According to PBEsol, MnCoAl2 (P4/mmm, No. 123) has a N(E) within ~0.2 eV of E_F of 0.659 states/eV per atom, an avg. Fermi velocity v_F of 2.996 10⁵ m/s, a degree of spin polarisation around E_F of -65.83 % and a maximum atom-resolved spin moment of 1.587 Bohr magnetons.
At the LDA level, NiCo3Si8 (Cmmm, No. 65) shows an average volume per atom of 12.3 Å³/atom.
According to r2SCAN, brownmillerite-type Sr2In2O5 (+1.6% uniaxial strain parallel to [100]) has an a-axis length of 16.14 Å, a b lattice parameter of 6.042 Å, a c of 5.821 Å, a crystal density of 5.672 g/cm³, an average distance from each atom to its closest neighbor of 2.170 Å and a smallest first-neighbour distance of strontium of 2.498 Å. When Sr2In2O5 (Ima2) is measured, a = 15.84, b = 6.049, c = 5.81 Å (diffraction, on the paper's own axes).
According to r2SCAN, SnSiGe2O8 (P-1, No. 2) has a conduction-band effective mass of 0.28 m_e.
At the HSE03 level, barium vanadium sulfide (P63/mmc, No. 194) shows a magnetic moment per atom of 0.20 μB per atom.
According to MACE-MPA-0 (machine-learned potential), YPbPTe (P4/mmm, No. 123) has an average volume per atom of 28.9 Å³/atom.
According to r2SCAN+rVV10, TiTa2WAl8 (Imm2, No. 44) has a N(E) within ~0.4 eV of E_F of 0.470 states/eV per atom.
At the PET-MAD-S 1.6 (machine-learned potential) level, hcp calcium (P63/mmc, No. 194) (remark: doubtful) shows a ΔE relative to I4/mmm of -0.64 meV per atom.
At the r2SCAN level, ordered Sn0.25Si0.75 (Pmn21, No. 31) (sheared by +5.4% between the [010] and [100] axes) shows a ΔE vs. the undeformed cell of 8.433 meV per atom and a shearing stress of 2.143 GPa.
At the r2SCAN level, 2H-silicon carbide (P63mc, No. 186) (-1.5% uniaxial strain parallel to [0001]) shows a harmonic mean of the directional hole effective masses of 0.600 m_e, a ΔE vs. the undeformed cell of 4.257 meV per atom and a uniaxial stress σ (positive in tension) of -8.768 GPa. Experimentally, unstrained SiC (α, P63mc) has a hole mass of 1 m_e (weighted average).
At the LDA level, BaSnN3 (Pm-3m) (at 3 GPa) shows a calculated band gap of 0.00 eV.
At the PBEsol level, Fe2IrNi2 (R-3m, No. 166) (remark: not the ground state) shows an average volume per atom of 11.6 Å³/atom.
According to MACE-MPA-0 (machine-learned potential), Heusler NiCo2Ge (Fm-3m, No. 225) has a formation energy of -0.09 eV/atom.
At the LDA level, Sn2Ge3Si3 (Cm) (-2.4% uniaxial strain along [100]) shows a N(E) within ~0.4 eV of E_F of 0.061 states/eV per atom.
According to GFN1-xTB (tight binding), ordered WSe0.25S1.75 (Cm, No. 8) (-2% isotropic strain within the (100) plane) (remark: doubtful: it relaxed to a cell whose proportions differ from the given one's by over 8%) has a conduction-band effective mass of 0.63 m_e.
According to PBE, L12 PtAu3 has a compression modulus of 160 GPa.
According to r2SCAN, PbSnSSe (Pmm2, No. 25) (-1.5% isotropic strain within the (001) plane) has a calculated band gap of 0.00 eV.
According to MACE-MPA-0 (machine-learned potential), MnV (Pm-3m, No. 221) has an average volume per atom of 11.9 Å³/atom. As measured, MnV (Pm-3m) has a volume of 12.19 Å³/atom (diffraction).
At the SevenNet-l3i5 (machine-learned potential) level, BaSrYTaO6 (F-43m) (remark: without LO-TO splitting) shows a maximum zone-center phonon frequency (no LO-TO splitting) of 816 cm^-1.
According to PBE, a sheet of SnSe2 has an IP of 6.04 eV.
According to PBEsol, sodium superoxide (P42/mnm, No. 136) has an a-axis length of 4.073 Å, a c of 4.648 Å, a crystal density of 2.368 g/cm³ and an average distance from each atom to its closest neighbor of 1.622 Å. As measured, NaO2 (Fm-3m) has a density of 2.2 g/cm³.
According to PBE+U, EuAg5In (Pnma, No. 62) has an a-axis length of 9.176 Å, a b lattice parameter of 5.796 Å and a c of 11.49 Å. As measured, it has a = 9.12, b = 5.645, c = 11.437 Å (296 K, diffraction, on the paper's own axes).
According to MACE-MPA-0+D3(BJ) (machine-learned potential), PtSSe (P63mc, No. 186) has an average volume per atom of 20.3 Å³/atom.
According to r2SCAN+D3(BJ), FeO4 (C2/c, No. 15) has a Fe-site bond length averaged over the 4 nearest neighbours of 1.592 Å.